Computed values

Formula & Symmetry & System & experiment & Theory & Calculated band gap [eV] \\
\hline
Cd3SeTe2 & I-4m2 & (1 0 0)-oriented surface, t_film = 4.5 Å & - & PBE+D3(BJ) & 1.79 \\
cubic K2PtBr6 & - & (1 1 1)-oriented surface, t_film = 6.1 Å & - & HSE06@PBE & 2.61 \\
In2CS & R3m & (11-20)-oriented surface, t_film = 5.8 Å & - & PBE & 0.39 \\
GeSi2 & C2/c & (0 0 1)-oriented surface, H-capped slab of thickness 6.5 Å & - & HSE06@PBE & 1.72 \\
rock salt NaH & - & - & - & revPBE+D3 & 3.53 \\
antifluorite Mg2Pb & - & - & - & PBEsol & 0.00 \\
InGaP2 & Pmn21 & (1 1 0)-oriented surface, t_film = 3.6 Å & bulk InGaP2 (alloy, F-43m): band gap = 1.9 eV (295 K) & PBE+D3(BJ) & 0.37 \\
Mg4HgSSe4 & Cm & - & - & HSE06 & 1.75 \\
Cs3Rb5Pb2Cl12 & R32 & - & - & HSE06@PBE & 5.39 \\
GeSiO4 & P21 & - & - & PBE & 3.85 \\
ZrB2 & - & (11-20) film, about 9 Å thick, with Hf for the outermost Zr & - & PW91 & 0.00 \\
MoPt2-type VPt2 & Immm & (0 1 0)-oriented surface, t_film = 9.6 Å & - & revPBE & 0.00 \\